- Sc<sub>3</sub>Hf<sub>2</sub>Zr<sub>3</sub> in No. 71: r2SCAN shear modulus of elasticity 34.3 GPa, Young's modulus 89.7 GPa, Poisson coefficient 0.31, ρ 6.81 g/cm3, bulk modulus 78.3 GPa, universal anisotropy 0.63
- Ca<sub>2</sub>MnN<sub>3</sub> in No. 2: r2SCAN shear modulus of elasticity 54.3 GPa, Young's modulus 139 GPa, Poisson coefficient 0.28, ρ 3.66 g/cm3, bulk modulus 103 GPa, universal anisotropy 0.77
- Ba<sub>2</sub>MgIrO<sub>6</sub> in No. 225: r2SCAN shear modulus of elasticity 80.3 GPa, Young's modulus 201 GPa, Poisson coefficient 0.25, ρ 7.39 g/cm3, bulk modulus 134 GPa, universal anisotropy 0.13
- CrMnIrGa in No. 216: r2SCAN shear modulus of elasticity 75.8 GPa, Young's modulus 198 GPa, Poisson coefficient 0.30, ρ 11.1 g/cm3, bulk modulus 166 GPa, universal anisotropy 2.7
- LaRhIr<sub>2</sub> in No. 166: r2SCAN shear modulus of elasticity 60.1 GPa, Young's modulus 163 GPa, Poisson coefficient 0.36, ρ 14.2 g/cm3, bulk modulus 189 GPa, universal anisotropy 0.60
- Y<sub>2</sub>FeNi<sub>3</sub>P<sub>4</sub> in No. 115: r2SCAN shear modulus of elasticity 68.2 GPa, Young's modulus 176 GPa, Poisson coefficient 0.29, ρ 6.20 g/cm3, bulk modulus 141 GPa, universal anisotropy 0.19
- BaZnCl<sub>4</sub> in No. 52: r²SCAN+rVV10 shear modulus of elasticity 10.3 GPa, Young's modulus 27.3 GPa, Poisson coefficient 0.33, ρ 3.41 g/cm3, bulk modulus 26.3 GPa, universal anisotropy 0.87
- benitoite-type TlGe<sub>3</sub>TaO<sub>9</sub>: r2SCAN shear modulus of elasticity 37.3 GPa, Young's modulus 96.0 GPa, Poisson coefficient 0.29, ρ 5.66 g/cm3, bulk modulus 72.9 GPa, universal anisotropy 0.36
- Ba<sub>3</sub>Pd<sub>7</sub>Ag<sub>2</sub> in No. 166: r2SCAN shear modulus of elasticity 30.2 GPa, Young's modulus 81.1 GPa, Poisson coefficient 0.34, ρ 9.07 g/cm3, bulk modulus 86.3 GPa, universal anisotropy 0.49
- BaRhAl<sub>4</sub> in No. 51: r2SCAN shear modulus of elasticity 39.6 GPa, Young's modulus 96.8 GPa, Poisson coefficient 0.22, ρ 4.46 g/cm3, bulk modulus 55.7 GPa, universal anisotropy 0.61
- KAlP<sub>4</sub>O<sub>12</sub> in No. 12: r2SCAN shear modulus of elasticity 28.1 GPa, Young's modulus 71.3 GPa, Poisson coefficient 0.27, ρ 2.49 g/cm3, bulk modulus 50.5 GPa, universal anisotropy 2.4
- Nb<sub>2</sub>MnPd<sub>9</sub> in No. 123: r2SCAN shear modulus of elasticity 85.9 GPa, Young's modulus 224 GPa, Poisson coefficient 0.31, ρ 10.9 g/cm3, bulk modulus 192 GPa, universal anisotropy 0.40
- Ti<sub>2</sub>VIr in No. 131: r2SCAN shear modulus of elasticity 75.1 GPa, Young's modulus 200 GPa, Poisson coefficient 0.33, ρ 9.48 g/cm3, bulk modulus 198 GPa, universal anisotropy 0.29
- C2/c clinoferrosilite (FeSiO<sub>3</sub>): r²SCAN+U shear modulus of elasticity 39.7 GPa, Young's modulus 103 GPa, Poisson coefficient 0.29, ρ 3.93 g/cm3, bulk modulus 53.2 GPa, universal anisotropy 5.0; vs lab value: bulk modulus = 113 GPa (clinoferrosilite, C2/c, single crystal, isothermal, third-order Birch-Murnaghan fit, high-pressure phase extrapolated to zero pressure, high-pressure single-crystal XRD); FeSiO3 (Pbca): shear modulus = 52 GPa (295 K, Voigt-Reuss-Hill average of measured elastic constants), Poisson's ratio = 0.28 (295 K, Voigt-Reuss-Hill average of measured elastic constants); FeSiO3 (ferrosilite (orthorhombic pyroxene), Pbca): density = 4.002 g/cm³ (single crystal, 298 K)
- Ca<sub>2</sub>Pd<sub>4</sub>GaGe<sub>3</sub> in No. 115: r2SCAN shear modulus of elasticity 25.3 GPa, Young's modulus 70.0 GPa, Poisson coefficient 0.38, ρ 7.04 g/cm3, bulk modulus 97.7 GPa, universal anisotropy 0.95
- YAsO<sub>3</sub> in No. 160: r2SCAN shear modulus of elasticity 21.8 GPa, Young's modulus 59.5 GPa, Poisson coefficient 0.37, ρ 4.05 g/cm3, bulk modulus 61.8 GPa, universal anisotropy 1.5